Simulation summary

Q: What does optB88-vdW give for ZnSnAsSb (R3m)?
A: The average volume per atom is 29.2 A^3/atom.

Task: estimate the DFT-PBEsol result for A15 V3Si (Pm-3n) (under uniaxial strain of -3% in the [110] direction, other dimensions fixed).
Answer: lowest zone-center optical phonon frequency (negative if imaginary) 138.6 cm^-1

Q: What does PET-MAD-S 1.6 (machine-learned potential) give for MoRuAl (I4mm)?
A: The formation energy is -0.34 eV atom⁻¹.

Q: What does DFT-HSE06 give for rhombohedral Sb (R-3m) (biaxially strained by -1% in the (11-20) plane)?
A: The average volume per atom is 30.7 A^3/atom.
In the lab, unstrained Sb (R-3m) shows a volume of 30.14 Å³/atom (diffraction).

Task: estimate the DFT-r2SCAN result for YInS2 (R-3m).
Answer: lowest zone-center optical phonon frequency (negative if imaginary) 40.39 cm^-1

Q: What does vdW-DF2 give for In2Ca2S5 (P-3m1) (biaxially strained by -1.6% in the (0001) plane) (remark: without LO-TO splitting)?
A: The top zone-centre optical mode is 378 cm^-1.

Task: estimate the PET-OMat-S+D3(BJ) (machine-learned potential) result for solid hydrogen peroxide (HO) (P41212) (remark: without LO-TO splitting).
Answer: top zone-centre optical mode 3147 cm^-1

Task: estimate the DFT-HSE06 result for Ga3Ni2Sr (P6/mmm) (remark: doubtful: it includes the strain energy of another functional's geometry).
Answer: formation energy -0.41 eV atom⁻¹